- LaGa$_{2}$ (Imma, no. 74): r2SCAN+D3(BJ) density of states within about 0.2 eV of the Fermi energy 0.571 states/eV per atom
- K2NiF4-type barium orthoplumbate: r²SCAN a 4.333 Å, unit-cell parameter c 13.27 Å, ρ$_{calc}$ 7.277 g/cm³, average nearest-neighbour interatomic distance 2.276 Å, mean Pb–neighbor distance (6 nearest neighbors) 2.165 Å; vs experimental value: a = 4.305, c = 13.273 Å (K2MgF4 type), density 7.34 g/cm³ (tetragonal)
- KLi$_{4}$TaO$_{5}$ (P$\bar{1}$, no. 2): LDA (remark: doubtful) calculated bandgap 4.75 eV
- NaCuSe(100) surface (P4/nmm, no. 129), 8.1 Å thick film: PBE+D4 (remark: doubtful: it includes the strain energy of another functional's geometry) specific surface energy 0.56 J m⁻²
- alpha-quartz SiO2 (P3221): r²SCAN calculated bandgap 6.59 eV; vs experimental value: band gap 9.0 eV (quartz, approximate)
- TaNbCN (Pm): MS2 density of states within about 0.4 eV of the Fermi energy 0.514 states/eV per atom
- Ca2TiMnO6 (P4/mmm): SevenNet-l3i5+D3(BJ) (machine-learned potential) B$_{0}$ 168 GPa
- GaTiTaO$_{6}$ (P4$_{2}$nm, no. 102), neutral Ga antisite on the Ti site, 36-atom supercell, elemental reference states: MACE-MPA-0+D3(BJ) (machine-learned potential) energy of formation 4.76 eV
- chalcopyrite silver indium disulfide(110) surface, 8.4 Å thick film: LDA specific surface energy 0.55 J m⁻²
- V$_{2}$MnFe(110) surface (P4/mmm, no. 123), 8.0 Å thick film: MACE-MPA-0 (machine-learned potential) specific surface energy 2.56 J m⁻²
- TaMoN$_{2}$ (Pmm2, no. 25), O replacing N (next to 2 Mo and 4 Ta), with 25% oxygen: r²SCAN density of states within about 0.4 eV of the Fermi energy 0.485 states/eV per atom
- FeSi-type ruthenium monosilicide(001) surface, 7.0 Å thick film: HSEsol calculated bandgap 0.00 eV; vs experimental value: bulk RuSi (P213): band gap 0.31 eV (activated resistivity)
- GaAl$_{4}$As$_{5}$ (R3m, no. 160), S replacing As (site 2 of 5), 1 of 15 replaced: r²SCAN (remark: doubtful: it includes the strain energy of another functional's geometry) substitution energy E$_{sub}$ 0.54 eV
- GaAlN2 (P3m1), (11-20) surface, 7.9 Å film: HSE06@PBE calculated bandgap 3.44 eV
- Ga$_{2}$AlAsSb$_{2}$ (P3m1, no. 156), neutral Al antisite on the As site, 24-atom supercell, elemental reference states: r²SCAN (remark: doubtful) energy of formation 2.28 eV
- TiZrPTe$_{2}$, neutral missing Te atom (next to 3 Ti) in a sheet, 35 atoms/cell: GGA-PBEsol thickness between the outermost atoms 6.490 Å, average outward displacement of the defect's nearest neighbors 0.178 Å, max. displacement of host atoms 0.193 Å
- HfTi$_{2}$VO$_{8}$ (Cm, no. 8): GGA-PBE average volume per atom 12.8 A^3/atom
- SnSSe, ultrathin sheet: GGA-PBEsol (remark: doubtful) IP 6.00 eV
- BaMg$_{2}$Bi$_{2}$ (P$\bar{3}$m1, no. 164), Sn replacing Bi, with 25% tin: r²SCAN a 4.833 Å, unit-cell parameter c 8.412 Å, average distance from the dopant site to its 4 nearest neighbors 2.953 Å, relative change in volume per atom -0.420 %
- Na$_{2}$Pt (Cmcm, no. 63), Au replacing Pt, doped at 1 in 8, biaxially strained by +1.5% in the (10$\bar{1}$0) plane: GGA-PBE (remark: doubtful) lattice parameter b 8.566 Å
- SnSi$_{4}$C$_{5}$ (R3m, no. 160), neutral Si antisite on the Sn site, 40 atoms/cell: LDA average outward displacement of the defect's nearest neighbors -0.185 Å, max. displacement of host atoms 0.227 Å
- PtCoGeSi (P4mm), (110) surface, 4.6 Å film: vdW-DF-C09 density of states within about 0.2 eV of the Fermi energy 0.835 states/eV per atom
- In$_{2}$AlAs$_{2}$Sb (P3m1, no. 156), Cd replacing In (next to 3 As and 1 Sb), with 12.5% cadmium: GGA-PBEsol calculated E$_{gap}$ (HOMO-LUMO) 0.000 eV
- beta-molybdenum diboride (R$\bar{3}$m, no. 166), neutral missing B atom (site 1 of 2), molybdenum-rich, 24 atoms/cell: r²SCAN energy of formation 2.11 eV
- GaAlPAs (R3m, no. 160), Sn replacing Al, 1 of 7 replaced: LDA (remark: doubtful: it includes the strain energy of another functional's geometry) substitution energy E$_{sub}$ 1.87 eV
- CrAu$_{7}$ (Fm$\bar{3}$m, no. 225), neutral missing Au atom (next to 12 Au), 32 atoms/cell: LDA density of states within about 0.4 eV of the Fermi energy 0.339 states/eV per atom, electron spin polarization in an energy window around E$_{F}$ 10.00 %, net μ$_{spin}$ per cell 17.6 μB, maximum atom-resolved spin moment 3.775 μB
- LiIrGa$_{2}$(110) surface (Fm$\bar{3}$m, no. 225), 8.5 Å thick film: LDA work function φ 4.53 eV
- CdIn$_{3}$(0001) surface (P6$_{3}$/mmc, no. 194), 13.5 Å thick film: PET-OMat-S (machine-learned potential) specific surface energy 0.24 J m⁻²
- KLiTe (P4/nmm, no. 129), neutral Te self-interstitial, in-plane strain: +1.5% biaxial, plane: (001), cell size: 24 atoms, μ$_{i}$ = μ$_{i}$(pure element): AM05 (remark: doubtful: it includes the strain energy of another functional's geometry) energy of formation 1.58 eV
- zinc blende aluminium arsenide(110) surface (F$\bar{4}$3m, no. 216), 10.0 Å thick film: HSE06 calculated bandgap 1.39 eV; vs experimental value: bulk AlAs (F-43m): band gap 2.13 eV (indirect)
- HfSSe (P-3m1): PET-OMat-S+D3(BJ) (machine-learned potential) average volume per atom 22.9 A^3/atom
- antimony selenide iodide (SbSeI) (Pnma, no. 62), P replacing Se, 1 of 8 replaced: PBE+D3(BJ) substitution energy E$_{sub}$ 1.66 eV